[r²SCAN] Cd2Al3GaS8 [C2], +4.5% biaxial strain in the (010) plane, other dimensions held: calculated bandgap = 2.59 eV
[PBEsol] Ti2Mo3Ni [Cm]: density of electronic states g(E) within roughly 0.2 eV on either side of the Fermi level = 1.161 states/eV per atom
[SevenNet-l3i5+D3(BJ) (machine-learned potential)] HgZnSe2 [R3m]: heat of formation = -0.39 eV/atom
[PET-MAD-S 1.6 (machine-learned potential)] Sn5Ge11 [P3m1]: average volume per atom = 26.9 Å^3/atom
[HSE06] GeBi2STe3, sheet: calculated minimum direct band gap = 0.764 eV
[SevenNet-0 (machine-learned potential)] SrCaPt3O8 [R3m]: C44 = 33.67 GPa, Poisson's ratio (Hill) = 0.357, polycrystalline longitudinal sound velocity = 4.803 km s⁻¹, transverse sound velocity v_t of the polycrystalline aggregate = 2.266 km s⁻¹, Debye temperature from elastic wave velocities = 313.6 K
[rSCAN] BaPbHfZrO6 [Pmmm], uniaxial strain ε = -1% along [010] (remark: doubtful): harmonic mean of the directional hole effective masses = 1.606 m0
[MS2] K4CdP2 [R-3m]: calculated minimum direct band gap = 1.248 eV
[PBEsol] AgCuSe [Cmcm], at 10 GPa: average volume per atom = 15.0 Å^3/atom [experiment: AgCuSe (Pmmn) at ambient pressure: volume = 17.57 Å³/atom (diffraction)]
[rVV10] TaWSe4 [P-6m2]: mass density = 8.505 g/cc, average nearest-neighbor distance = 2.603 angstrom, unit-cell edge length a = 3.425 angstrom, c-axis lattice parameter = 13.08 angstrom, mean bond length between the Se site and its 3 nearest neighbours = 2.603 angstrom [experiment: W0.50Ta0.50Se2 (alloy, CdCl2 type, R-3m): density = 8.999 g/cm³ (powder, X-ray density)]
[rev-vdW-DF2] rhombohedral antimony selenide: average volume per atom = 27.0 Å^3/atom [experiment: Sb2Se3 (Pnma): volume = 26.92 Å³/atom (diffraction)]
[r²SCAN+rVV10] Cd3SeTe2 [Imm2], biaxially strained by +0.75% in the (010) plane: average electron effective mass = 0.09 m0
[PBE] YH2Cl [P6/mmm]: bulk elastic modulus = 56 GPa
[r²SCAN+rVV10] ZnSnO2 [P4mm] (remark: doubtful): harmonic mean of the directional hole effective masses = 1.095 m0
[PBEsol] PdAuSn8 [C222]: longest center-to-vertex distance in the Pd coordination polyhedron = 2.791 angstrom
[PBEsol] YLuTa2O8 [P2]: lowest optical-branch frequency at the BZ center (negative for an imaginary mode) = 107.2 cm⁻¹, relative permittivity ε_r (electronic contribution, averaged over directions) = 4.734, directionally averaged long-wavelength refractive index = 2.176
[LDA] Cs2Ag2TiTe4 [P42/mcm]: average volume per atom = 33.3 Å^3/atom
[HSE03] Al2B3N3P2 [Cm]: calculated minimum direct band gap = 2.193 eV
[PBE] V2WMoO8 [P-6m2]: density of electronic states g(E) within roughly 0.4 eV on either side of the Fermi level = 0.234 states/eV per atom, spin polarisation near the Fermi level = -37.02 %, largest on-site spin moment = 0.778 μB
[r²SCAN] YGaN2 [P3m1]: average volume per atom = 14.8 Å^3/atom
[PBE] antiperovskite Mn3GaC [Pm-3m], ferromagnetic (111) sheets with alternating magnetization: mass density = 7.278 g/cc, average nearest-neighbor distance = 2.065 angstrom
[MACE-MPA-0 (machine-learned potential)] Zr3Sn3N8 [R3]: average volume per atom = 16.0 Å^3/atom
[LDA] SnSi3O8 [Fmm2]: average electron effective mass = 0.86 m0
[PET-OMAD-S (machine-learned potential)] SnSi4C5 [P3m1]: C44 = 119.0 GPa